DFT results

Crystal; Symmetry; System; Functional; Remark; Atomic volume [Å³ per atom]; expt.
hexagonal ReB2; -; uniaxial strain ∥ [1-100]: -2%; PET-OMat-S (machine-learned potential); -; 9; unstrained ReB2 (P63/mmc): volume = 9.08 Å³/atom (diffraction)
AlIn3Sb4; Pm; uniaxial strain ∥ [100]: -2%; SevenNet-l3i5 (machine-learned potential); -; 35; -
PtPdAu2; P2/m; +0.5% uniaxial strain along [001]; SevenNet-0 (machine-learned potential); -; 17; -
Co3Mn; Pm-3m; -; PBE; doubtful; 10; -
VTiO4; I-4m2; +2.4% isotropic strain within the (001) plane; PBE; -; 12; -
ZrHfC2; R-3m; -0.5% isotropic strain within the (0001) plane; PET-OMAD-S (machine-learned potential); -; 12; -
TiMoSe3Te; P2_1/m; -; rev-vdW-DF2; -; 22; -
Ti3Al3C5; P63/mmc; -1% biaxial strain in the (0001) plane; PBEsol; -; 10; -